Computed values

[HSE06] CsAgZnS2 [Cmme]: calculated Eg (direct) = 3.26 eV [measured: band gap = 2.12 eV (UV-vis diffuse reflectance)]
[r2SCAN] SrCa₂Ag₂ [Cmmm]: formation energy per atom = -0.24 eV per atom
[r2SCAN+rVV10] Cs₂LiYBi₂ [Ibam]: magnetization M = 0.00 μB/atom
[r2SCAN] RbAl(SeO₄)₂ [C2/m]: magnetization M = 0.00 μB/atom
[PBE] Li₄LaTe₃ [R-3m]: volume = 25.7 Å3/atom
[r2SCAN+U] CsVF₃ [P6₃/mmc]: volume = 16.8 Å3/atom
[r2SCAN] LiRh2NbO6 [C2/m]: formation energy per atom = -1.69 eV per atom
[PBE] Cs4CrS4 [I-43m]: formation energy per atom = -0.96 eV per atom
[PBE] YNiIn₂ [Cmcm]: crystal density = 7.44 g cm⁻³, energy relative to competing phases = -14 meV per atom, cohesion energy = 3.85 eV per atom, total density of states (TDOS) at EF = 0.46 per eV per atom
[r2SCAN] Na₂NiP [P4/nmm]: crystal density = 2.62 g cm⁻³, energy relative to competing phases = 88 meV per atom, cohesion energy = 2.92 eV per atom, total density of states (TDOS) at EF = 0.54 per eV per atom
[PBE] SnS₈ [I-4]: magnetization M = 0.00 μB/atom
[r2SCANh] Li₂CoCrO₄ [Imma]: magnetization M = 0.00 μB/atom